First-principles data

- monoclinic ordered Zr0.25Hf0.75O2 [P2/m]: SevenNet-0 (machine-learned potential) mean atomic volume 12.9 Å³ per atom
- trigonal Cs2TiF6 [P-3m1]: DFT-LDA mean atomic volume 16.7 Å³ per atom [expt.: volume = 18.59 Å³/atom (295 K, diffraction)]
- trigonal VSe2 [P-3m1]: DFT-LDA (remark: doubtful) Fermi velocity averaged over the Fermi surface 3.147 10⁵ m/s
- monoclinic VTiNbO6 [Cm], +3% biaxial strain parallel to (001): DFT (PBE) total magnetic moment per atom 0.22 μB/atom
- trigonal Ta2W3C2N3 [P3m1], +1% biaxial strain parallel to (0001): DFT (PBEsol) lattice strain perpendicular to the (0001) planes -0.407 %
- Cs3BrI2 [I4/mmm]: DFT (PBE) calculated Eg 4.00 eV
- monoclinic AgCu2Al3 [P2/m]: EAM (force field) (remark: doubtful: it relaxed to a cell whose proportions differ from the given one's by over 8%) mean atomic volume 15.3 Å³ per atom
- tetragonal Mg2SnSiN4 [I-4], -3% biaxial strain parallel to (001): HSE06@PBE calculated direct gap Eg,dir 3.726 eV
- trigonal ordered AlAs0.5Sb0.5 [P3m1], ε_[1-100] = +2%, uniaxial: DFT-LDA (remark: without LO-TO splitting) maximum zone-center phonon frequency (no LO-TO splitting) 363 cm⁻¹
- SiO2 [Fd-3m], +3.6% uniaxial strain along [001]: DFT (PBE) (remark: doubtful) directionally averaged hole effective mass (harmonic mean) 1.380 m0
- trigonal NiSnS2 [P-3m1]: LAK (remark: doubtful: it includes the strain energy of another functional's geometry) E_form -0.09 eV per atom
- cubic perovskite PbTiO3: DFT (PBE) mean atomic volume 12.5 Å³ per atom [expt.: PbTiO3 (P4mm): volume = 12.67 Å³/atom (158 K, diffraction)]
- monoclinic Na7Co3V2O12 [C2]: PBE+U lattice constant a 5.236 Å, b lattice parameter 9.376 Å, lattice parameter c 10.91 Å, lattice parameter β (conventional cell) 99.90 °
- tetragonal MoTi3NbN5 [I4mm], same cell size and shape as HfTi3NbN5: rev-vdW-DF2 calculated Eg 0.00 eV
- orthorhombic HfTaSiGe [Pmm2]: r2SCAN+rVV10 electronic DOS in a window of about ±0.2 eV centered on the Fermi energy 0.423 states/eV per atom
- rhombohedral AgCuCoSn [R3m]: DFT (PBEsol) total magnetic moment per atom 0.29 μB/atom
- gamma-Si3N4: DFT (PBEsol) crystal density 4.019 g cm⁻³, ⟨dNN⟩ 1.805 Å, lattice constant a 7.740 Å, shortest Si–X distance (X any atom) 1.775 Å [expt.: density = 4 g/cm³ (γ), a = 7.8 Å (γ, powder, X-ray diffraction)]
- hexagonal LaCrGe3 [P63/mmc], +3% biaxial strain parallel to (10-10): r2SCAN meta-GGA electronic DOS in a window of about ±0.2 eV centered on the Fermi energy 0.439 states/eV per atom, near-EF spin polarization 40.72 %, largest local magnetic moment (spin contribution) 2.416 μB [expt.: unstrained LaCrGe3 (hexagonal perovskite, P63/mmc): ordered moment = 1.4 μB (for Cr, 5 K, neutron powder diffraction)]
- hexagonal SnO2 [P6222]: PBE+D3 (remark: doubtful) directionally averaged hole effective mass (harmonic mean) 5.280 m0
- hexagonal HfN [P63/mmc], -1.5% biaxial strain parallel to (0001): DFT (PBEsol) lattice strain perpendicular to the (0001) planes 0.766 %
- SiC [P63/mmc]: DFT (PBEsol) mean atomic volume 8.3 Å³ per atom [expt.: SiC (R3m): volume = 10.33 Å³/atom (diffraction)]
- Ti6ZnSn [P-6m2], -1% biaxial strain in the (11-20) plane: DFT (PBEsol) mean atomic volume 16.4 Å³ per atom
- tetragonal AgY2Ge2 [P4/mbm]: PET-OMat-S (machine-learned potential) E_form -0.73 eV per atom
- wurtzite CuCl, +1% biaxial strain parallel to (0001): GFN1-xTB (tight binding) mean atomic volume 21.1 Å³ per atom [expt.: unstrained CuCl (P63mc): volume = 21.25 Å³/atom (diffraction)]
- BaSi [Cmcm]: r2SCAN meta-GGA mean atomic volume 31.9 Å³ per atom [expt.: volume = 30.97 Å³/atom (diffraction)]
- monoclinic Zr2CN [C2/m]: r2SCAN meta-GGA mean atomic volume 12.6 Å³ per atom
- triclinic TaNbO5 [P1], P1-ordered, unlike-pair fraction 67%: optB88-vdW (remark: doubtful: the cells may differ in a second way, such as a distortion that only some of them made, so their differences needn't come from the stated change) energy relative to the Pm ordering -5.392 meV/atom
- pyrochlore Lu2Ti2O7 [Fd-3m]: DFT-LDA (remark: doubtful: it includes the strain energy of another functional's geometry) E_form -3.71 eV per atom
- monoclinic TaNb5N6 [Cm], -1.5% biaxial strain parallel to (001): DFT (PBE) mean atomic volume 10.5 Å³ per atom
- tetragonal PbCdCl4 [P4/mmm]: DFT-LDA lowest Γ-point phonon frequency excluding acoustic modes (imaginary reported as negative) -72.70 cm⁻¹
- monoclinic MgPdTe4 [P21/c], -1% biaxial strain parallel to (010): DFT (PBEsol) lattice constant a 6.651 Å, b lattice parameter 6.896 Å, lattice parameter c 6.831 Å, crystal density 6.797 g cm⁻³, ⟨dNN⟩ 2.728 Å, shortest bond length from Te to its first coordination sphere 2.656 Å
- monoclinic AlB7N6Sb2 [Pm]: PBE+D3(BJ) E_form -0.48 eV per atom